Computed values

In4Ga4As5Sb3 (Amm2) was studied in MACE-MPA-0 (machine-learned potential), where its modulus of rigidity (Hill average) equals 22.60 GPa, its isotropic Young's modulus in the Voigt–Reuss–Hill (VRH) scheme equals 58.82 GPa, its isotropic Poisson ratio (VRH) equals 0.301 and its empirical-model Hv equals 3.412 GPa.
Hf4CrN4 (I4/m) was studied in SevenNet-l3i5 (machine-learned potential), where its modulus of rigidity (Hill average) equals 71.09 GPa, its isotropic Young's modulus in the Voigt–Reuss–Hill (VRH) scheme equals 189.4 GPa, its elastic tensor component C11 equals 256.8 GPa, its elastic tensor component C12 equals 189.7 GPa, its elastic tensor component C13 equals 93.15 GPa and its elastic tensor component C33 equals 437.5 GPa.
Li4Ga4S4TeSe3 (P1) was studied in PET-OMat-S (machine-learned potential), where its modulus of rigidity (Hill average) equals 19.87 GPa, its isotropic Young's modulus in the Voigt–Reuss–Hill (VRH) scheme equals 50.67 GPa, its max. Γ phonon freq. (computed cell) equals 384.1 cm-1, its LiGaSTe–LiGaSSe mixing energy (Cc endmembers as reference) equals 4.802 meV/atom, its isotropic Poisson ratio (VRH) equals 0.276 and its longitudinal wave velocity of the polycrystalline aggregate equals 4.208 km s⁻¹.
Ag4AlGa3Se8 (P1) was studied in PET-OMAD-S (machine-learned potential), where its modulus of rigidity (Hill average) equals 16.80 GPa, its isotropic Young's modulus in the Voigt–Reuss–Hill (VRH) scheme equals 45.87 GPa, its max. Γ phonon freq. (computed cell) equals 352.1 cm-1, its AgAlSe2–AgGaSe2 mixing energy (Pna21 endmembers as reference) equals 0.695 meV/atom, its isotropic Poisson ratio (VRH) equals 0.365 and its longitudinal wave velocity of the polycrystalline aggregate equals 3.772 km s⁻¹.
Sr2MgAg (P4/mmm) was studied in PET-OMat-S (machine-learned potential), where its modulus of rigidity (Hill average) equals 11.12 GPa, its isotropic Young's modulus in the Voigt–Reuss–Hill (VRH) scheme equals 28.84 GPa, its elastic tensor component C11 equals 34.40 GPa, its elastic tensor component C12 equals 17.62 GPa, its elastic tensor component C13 equals 19.61 GPa and its elastic tensor component C33 equals 30.16 GPa.
Within PET-OMAD-S (machine-learned potential), Mg2Pd3Sn (C2/m) is found to have a modulus of rigidity (Hill average) of 36.03 GPa, an isotropic Young's modulus in the Voigt–Reuss–Hill (VRH) scheme of 97.53 GPa, an elastic tensor component C11 of 179.4 GPa, an elastic tensor component C12 of 80.40 GPa, an elastic tensor component C13 of 68.77 GPa and an elastic tensor component C33 of 202.8 GPa.
Ni10HgAu (C2/m) was studied in r2SCAN (remark: doubtful), where its modulus of rigidity (Hill average) equals 78.15 GPa, its isotropic Young's modulus in the Voigt–Reuss–Hill (VRH) scheme equals 205.3 GPa, its max. Γ phonon freq. (computed cell) equals 269.0 cm-1, its Ni5Au–Ni5Hg mixing energy (Cmmm endmembers as reference) equals -1.765 meV/atom, its isotropic Poisson ratio (VRH) equals 0.313 and its longitudinal wave velocity of the polycrystalline aggregate equals 5.016 km s⁻¹.
Within MACE-MPA-0 (machine-learned potential), Sc4SnGeO4 (Cmmm) is found to have a modulus of rigidity (Hill average) of 26.14 GPa, an isotropic Young's modulus in the Voigt–Reuss–Hill (VRH) scheme of 68.82 GPa, a max. Γ phonon freq. (computed cell) of 655.2 cm-1, an isotropic Poisson ratio (VRH) of 0.316, a longitudinal wave velocity of the polycrystalline aggregate of 4.748 km s⁻¹ and a transverse sound velocity vt of the polycrystalline aggregate of 2.461 km s⁻¹.
Within PET-OMat-S (machine-learned potential), FeNi4Al3 (Cmmm) (remark: not the ground state) is found to have a modulus of rigidity (Hill average) of 55.78 GPa, an isotropic Young's modulus in the Voigt–Reuss–Hill (VRH) scheme of 150.1 GPa, a max. Γ phonon freq. (computed cell) of 350.1 cm-1, an isotropic Poisson ratio (VRH) of 0.345, a longitudinal wave velocity of the polycrystalline aggregate of 6.036 km s⁻¹ and a transverse sound velocity vt of the polycrystalline aggregate of 2.934 km s⁻¹.
TiPtAu7 (Imm2) was studied in SevenNet-0 (machine-learned potential) (remark: doubtful: it relaxed to a cell whose proportions differ from the given one's by over 8%), where its modulus of rigidity (Hill average) equals 15.84 GPa, its isotropic Young's modulus in the Voigt–Reuss–Hill (VRH) scheme equals 45.83 GPa, its max. Γ phonon freq. (computed cell) equals 140.6 cm-1, its TiPt8–TiAu8 mixing energy (I4/mmm endmembers as reference) equals -1.595 meV/atom, its isotropic Poisson ratio (VRH) equals 0.447 and its longitudinal wave velocity of the polycrystalline aggregate equals 3.104 km s⁻¹.
Within PBEsol, Mo6CuPt (Pm-3) is found to have a modulus of rigidity (Hill average) of 111.0 GPa, an isotropic Young's modulus in the Voigt–Reuss–Hill (VRH) scheme of 293.5 GPa, a Mo3Pt–Mo3Cu mixing energy (Pm-3n endmembers as reference) of -9.569 meV/atom, an isotropic Poisson ratio (VRH) of 0.323, a longitudinal wave velocity of the polycrystalline aggregate of 6.008 km s⁻¹ and a transverse sound velocity vt of the polycrystalline aggregate of 3.075 km s⁻¹.
Within PET-OMat-S (machine-learned potential), Ag5RhCo6Al4 (Fmm2) is found to have a modulus of rigidity (Hill average) of 38.94 GPa, an isotropic Young's modulus in the Voigt–Reuss–Hill (VRH) scheme of 106.0 GPa, a max. Γ phonon freq. (computed cell) of 316.0 cm-1, an isotropic Poisson ratio (VRH) of 0.361, a longitudinal wave velocity of the polycrystalline aggregate of 4.678 km s⁻¹ and a transverse sound velocity vt of the polycrystalline aggregate of 2.179 km s⁻¹.
Within r2SCAN, tetragonal MgF2 is found to have a modulus of rigidity (Hill average) of 54.84 GPa, an isotropic Young's modulus in the Voigt–Reuss–Hill (VRH) scheme of 140.1 GPa, an elastic tensor component C11 of 143.3 GPa, an elastic tensor component C12 of 95.87 GPa, an elastic tensor component C13 of 65.24 GPa and an elastic tensor component C33 of 208.3 GPa. Experimentally, it has a shear modulus of 54.7 GPa, a Young's modulus of 117 GPa (tetragonal, ceramic), a C11 of 137 GPa (tetragonal, single crystal, 298 K), a C12 of 90.03 GPa (single crystal, 300 K), a C13 of 62 GPa (single crystal) and a C33 of 204.9 GPa (single crystal, 300 K).
Within PET-OMat-S (machine-learned potential), PbCdSn2Se4 (Pmmm) is found to have a modulus of rigidity (Hill average) of 20.64 GPa, an isotropic Young's modulus in the Voigt–Reuss–Hill (VRH) scheme of 54.05 GPa, an isotropic Poisson ratio (VRH) of 0.310, a longitudinal wave velocity of the polycrystalline aggregate of 3.361 km s⁻¹, a transverse sound velocity vt of the polycrystalline aggregate of 1.765 km s⁻¹ and a Debye temperature from elastic constants of 195.0 K.
Within PBEsol, HfVSn2O8 (Immm) is found to have a modulus of rigidity (Hill average) of 92.55 GPa, an isotropic Young's modulus in the Voigt–Reuss–Hill (VRH) scheme of 241.8 GPa, a max. Γ phonon freq. (computed cell) of 786.8 cm-1, a maximum local spin moment of 0.831 Bohr magnetons, a VSnO4–HfSnO4 mixing energy (Cmmm endmembers as reference) of 21.88 meV/atom and an isotropic Poisson ratio (VRH) of 0.307.
Zr3Ni4BiAsSb2 (I222) was studied in SevenNet-0 (machine-learned potential), where its modulus of rigidity (Hill average) equals 42.28 GPa, its isotropic Young's modulus in the Voigt–Reuss–Hill (VRH) scheme equals 113.2 GPa, its max. Γ phonon freq. (computed cell) equals 225.0 cm-1, its Zr3Ni4Bi2Sb2–Zr3Ni4As2Sb2 mixing energy (I-42m endmembers as reference) equals 5.345 meV/atom, its isotropic Poisson ratio (VRH) equals 0.338 and its longitudinal wave velocity of the polycrystalline aggregate equals 4.735 km s⁻¹.
Within PBEsol, Ca3PClBr2 (P4/mmm) is found to have a modulus of rigidity (Hill average) of 26.67 GPa, an isotropic Young's modulus in the Voigt–Reuss–Hill (VRH) scheme of 65.79 GPa, an elastic tensor component C11 of 99.59 GPa, an elastic tensor component C12 of 14.08 GPa, an elastic tensor component C13 of 12.13 GPa and an elastic tensor component C33 of 94.53 GPa.
Within MACE-MPA-0+D3(BJ) (machine-learned potential), Ag2CdP2S6 (C2/c) is found to have a modulus of rigidity (Hill average) of 15.39 GPa, an isotropic Young's modulus in the Voigt–Reuss–Hill (VRH) scheme of 41.27 GPa and an isotropic Poisson ratio (VRH) of 0.341.
Within PET-OMat-S (machine-learned potential), Hg2MgBe2Se3Te2 (Cm) is found to have a modulus of rigidity (Hill average) of 19.24 GPa, an isotropic Young's modulus in the Voigt–Reuss–Hill (VRH) scheme of 50.57 GPa, a max. Γ phonon freq. (computed cell) of 469.6 cm-1, a Hg2Be3Se3Te2–Hg2Mg3Se3Te2 mixing energy (Cm endmembers as reference) of 38.22 meV/atom, an isotropic Poisson ratio (VRH) of 0.314 and a longitudinal wave velocity of the polycrystalline aggregate of 3.464 km s⁻¹.
Within SevenNet-l3i5 (machine-learned potential), ZnAl2Se2S2 (P-42m) is found to have a modulus of rigidity (Hill average) of 26.11 GPa, an isotropic Young's modulus in the Voigt–Reuss–Hill (VRH) scheme of 66.18 GPa, an elastic tensor component C11 of 70.93 GPa, an elastic tensor component C12 of 41.47 GPa, an elastic tensor component C13 of 34.30 GPa and an elastic tensor component C33 of 65.59 GPa.
Within SevenNet-l3i5 (machine-learned potential), Co3IrPt4Si4 (I-42m) is found to have a modulus of rigidity (Hill average) of 43.19 GPa, an isotropic Young's modulus in the Voigt–Reuss–Hill (VRH) scheme of 121.6 GPa, a max. Γ phonon freq. (computed cell) of 433.8 cm-1, a CoPtSi–IrPtSi mixing energy (P4/nmm endmembers as reference) of -4.415 meV/atom, an isotropic Poisson ratio (VRH) of 0.408 and a longitudinal wave velocity of the polycrystalline aggregate of 4.608 km s⁻¹.
LuTeH (P-6m2) was studied in r2SCAN, where its modulus of rigidity (Hill average) equals 58.43 GPa, its isotropic Young's modulus in the Voigt–Reuss–Hill (VRH) scheme equals 140.2 GPa, its elastic tensor component C11 equals 147.1 GPa, its elastic tensor component C12 equals 43.11 GPa, its elastic tensor component C13 equals 39.81 GPa and its elastic tensor component C33 equals 161.1 GPa.
Hf2Zr2SO5 (P1) was studied in MACE-MPA-0 (machine-learned potential), where its modulus of rigidity (Hill average) equals 51.52 GPa, its isotropic Young's modulus in the Voigt–Reuss–Hill (VRH) scheme equals 135.6 GPa, its max. Γ phonon freq. (computed cell) equals 465.5 cm-1, its isotropic Poisson ratio (VRH) equals 0.316, its longitudinal wave velocity of the polycrystalline aggregate equals 5.056 km s⁻¹ and its transverse sound velocity vt of the polycrystalline aggregate equals 2.622 km s⁻¹.
Mg5In6Ga (Immm) was studied in MACE-MPA-0 (machine-learned potential), where its modulus of rigidity (Hill average) equals 11.12 GPa, its isotropic Young's modulus in the Voigt–Reuss–Hill (VRH) scheme equals 30.49 GPa, its isotropic Poisson ratio (VRH) equals 0.371, its longitudinal wave velocity of the polycrystalline aggregate equals 3.230 km s⁻¹, its transverse sound velocity vt of the polycrystalline aggregate equals 1.463 km s⁻¹ and its Debye temperature from elastic constants equals 171.6 K.